Simulation summary

Within r²SCAN, the titanium copper hydride TiCu2H in P4/nmm is found to have a density of 6.94 g/cm³, an energy above competing phases of 61 meV/atom, a cohesive energy of 3.90 eV/atom and a states at Fermi level of 0.44 per eV per atom.

BeMn(BO3)2 in R-3 was studied in r2SCAN+U, where its shear modulus equals 107 GPa and its Young's modulus equals 272 GPa.

intermetallic Pt2CoGa in P4/mmm was studied in r²SCAN, where its magnetic moment equals 0.00 μB/atom.

the magnesium iron gallium sulfide MgFeGaS4 in I-4 was studied in r²SCAN, where its volume equals 22.3 Å³/atom.

Within r2SCAN+rVV10, thallium(I) selenite in Cm is found to have a magnetic moment of 0.00 μB/atom.

Within HSE, K5BiO4 in Cm is found to have a computed band gap of 2.44 eV.

Within r²SCAN, the potassium manganese oxide KMnO2 in P-4m2 is found to have a largest atomic moment of 3.30 μB, a magnetisation of 0.16 T, a size of the spin polarisation at Fermi level of 39 % and a lead of parallel spins over the best other order of -8.9 meV per magnetic atom.

MoCrCo2B6 in Amm2 was studied in GGA-PBE, where its bulk modulus equals 292 GPa.

Within HSE, BaGeH3 in C2/m is found to have a volume of 17.6 Å³/atom.

intermetallic NbVCo2Sn2 in P63/mmc was studied in r²SCAN, where its largest atomic moment equals 1.86 μB, its magnetisation equals 0.00 T, its size of the spin polarisation at Fermi level equals 0.0 % and its lead of parallel spins over the best other order equals -55 meV per magnetic atom.

Within r²SCAN, Ba3ZrSb2As3 in P63/mcm is found to have a density of 5.54 g/cm³, an energy above competing phases of 142 meV/atom, a cohesive energy of 3.89 eV/atom and a states at Fermi level of 0.98 per eV per atom.

Within r2SCAN+rVV10, the barium manganese oxide BaMnO2 in Cmcm is found to have a largest atomic moment of 2.51 μB, a magnetisation of 0.00 T, a size of the spin polarisation at Fermi level of 0.0 % and a lead of parallel spins over the best other order of -69.2 meV per magnetic atom.

Within r²SCAN, La3Mn2Fe2Si4 in I-4m2 is found to have a density of 5.70 g/cm³, a cohesive energy of 4.73 eV/atom and a states at Fermi level of 0.391 per eV per atom.

the rubidium magnesium palladium fluoride Rb3MgPd2F9 in P4/mmm was studied in r2SCAN linear response, Monte Carlo, where its Néel temperature by linear response equals 543 K.

intermetallic Mn3Os in I4mm was studied in r²SCAN, where its formation energy equals -0.08 eV/atom.

LaIr3B2 in P6/mmm was studied in GGA-PBE, where its volume equals 14.1 Å³/atom. As measured, LaIr3B2 (P6/mmm) has a volume of 13.82 Å³/atom (diffraction).